r²SCAN predicts that Y4Fe7Ge6 [Im-3m] has a ΔE$_f$ of -0.30 eV per atom. r²SCAN+rVV10 predicts that Sr2MgBiP [Cmc21] has a theoretical band-gap energy of 1.11 eV. HSE gives C$_{13}$H$_{14}$O$_2$S$_2$ [P-1] a theoretical band-gap energy of 3.32 eV. r²SCAN+rVV10 predicts that HgZn$_2$Se$_3$ [Cc] has an electron effective mass m* along a direction tilted 9° from the reciprocal axis a* of 0.085 m_0, an electron effective mass along b of 0.088 m_0 and an electron mass 9° off the c-axis of 0.092 m_0. As measured, CuGeO3 (Pmma) has a bulk modulus of 40 GPa (energy-dispersive synchrotron X-ray diffraction). r²SCAN+rVV10 predicts that orthorhombic copper germanate has a pressure derivative of the band gap of -37.9 meV/GPa, a theoretical change in band gap per unit volumetric strain of 1.83 eV, a theoretical change in the smallest direct energy gap per unit volumetric strain of 0.27 eV, a d ln M/d ln V of -0.01 and a bulk modulus −V(∂P/∂V) of 48.2 GPa. r²SCAN gives rhombohedral AmIrH₆ [R-3m, No. 166] a μ_0M_s of 0.99 T and a P(E$_F$) of 100 %. r²SCAN+U predicts that Mo$_5$O$_{12}$F$_3$ [P1] has a mean net atomic charge of Mo from Bader analysis of 2.84 e, a mean net atomic charge of O from Bader analysis of -1.00 e and a mean net atomic charge of F from Bader analysis of -0.73 e. r²SCAN gives SrMnPtO$_6$ [P312] an average manganese spin moment with its induced spin polarisation included of 2.35 μB and an average platinum spin moment with its induced spin polarisation included of 1.32 μB. r²SCAN+U predicts that Ce$_2$I$_3$Cl$_2$ [C2/m] has a formation energy relative to the convex hull of 15 meV atom⁻¹ and a theoretical density of 4.77 g cm⁻³. r²SCAN gives La$_3$(TeO$_6$)(BO$_3$) [P6$_3$] a m$_h$* (ab plane) of 28 m_0 and an effective hole mass along the crystallographic c axis of 9.9 m_0. r²SCAN predicts that Y$_3$PdZn$_3$Si$_2$ [P-62m] has a real part of the dielectric constant at a wavelength of 633 nm of 6.6 and an ε″(633 nm) of 19. r²SCAN predicts that SrAg$_5$Al$_2$ [Immm] has a mean net atomic charge of Sr from Bader analysis of 1.39 e, a mean net atomic charge of Ag from Bader analysis of -0.70 e and a mean net atomic charge of Al from Bader analysis of 1.04 e.